Q: What does PBEsol give for tetragonal TiAl₂Si (I-4m2, #119)?
A: The elastic-constant Debye temperature T_D is 690.7 K.

Q: What does PBEsol give for rhombohedral ScInN₂ (R-3m, #166)?
A: The elastic-constant Debye temperature T_D is 621.7 K.

Q: What does HSE06 give for tetragonal Cs₂SnCl₅I (I4mm, #107)?
A: The elastic-constant Debye temperature T_D is 114.9 K.

Q: What does PBEsol give for monoclinic Sn₄PbSeTe₄ (Cm, #8)?
A: The elastic-constant Debye temperature T_D is 213.5 K.
As measured, Pb0.2Sn0.8Se0.2Te0.8 (alloy, Fm-3m) has a Debye temperature of 190.5 K (from elastic constants, from measured sound speeds).

Q: What does PBEsol give for CaCu2SiS4 (I-42m)?
A: The elastic-constant Debye temperature T_D is 269.9 K.

Q: What does N12 give for trigonal Li₂BaSrP₂ (P-3m1, #164)?
A: The elastic-constant Debye temperature T_D is 351.8 K.

Q: What does PBEsol give for tetragonal Sr₄PbS₅ (I4/m, #87)?
A: The elastic-constant Debye temperature T_D is 299.1 K.

Q: What does HSE06 give for monoclinic Sr₂N₂Cl (C2/c, #15)?
A: The elastic-constant Debye temperature T_D is 317.7 K.